DFT results

1. Rh<sub>9</sub>TaNp<sub>2</sub> [P-3m1]: DFT-r2SCAN (remark: doubtful) atomic volume 15.6 Å³/atom
2. Cu<sub>8</sub>Au<sub>5</sub>Pd [Cmmm]: DFT-PBEsol (remark: doubtful: it relaxed to a cell whose proportions differ from the given one's by over 8%) atomic volume 13.6 Å³/atom
3. Pb<sub>2</sub>CaO<sub>2</sub>Cl<sub>2</sub> [C2/m]: vdW-DF2 atomic volume 25.1 Å³/atom
4. CoTa<sub>2</sub> [I4/mcm]: SOGGA11 atomic volume 16.0 Å³/atom [experiment: volume = 15.49 Å³/atom (diffraction)]
5. MnCs<sub>2</sub>F<sub>2</sub>Cl<sub>4</sub> [I4/mmm]: DFT-PBEsol atomic volume 26.8 Å³/atom
6. Zr<sub>2</sub>N<sub>2</sub>O [C2/m]: DFT-HSE06 atomic volume 14.0 Å³/atom
7. Ba2LaTaO6 [C2/m]: DFT-PBEsol atomic volume 15.8 Å³/atom
8. V<sub>9</sub>Te<sub>2</sub>Se<sub>6</sub> [P1]: DFT-PBEsol atomic volume 16.9 Å³/atom
9. CuAu<sub>5</sub> [P4/mmm]: DFT-PBEsol atomic volume 16.1 Å³/atom
10. La4Pd4Zn3Sn [Pm]: DFT-PBEsol atomic volume 21.4 Å³/atom
11. Ge<sub>2</sub>TeSe<sub>2</sub>S<sub>4</sub> [C2/m]: rev-vdW-DF2 atomic volume 22.7 Å³/atom
12. TaHf<sub>3</sub>SiC [Aem2]: MS-PBEl atomic volume 15.8 Å³/atom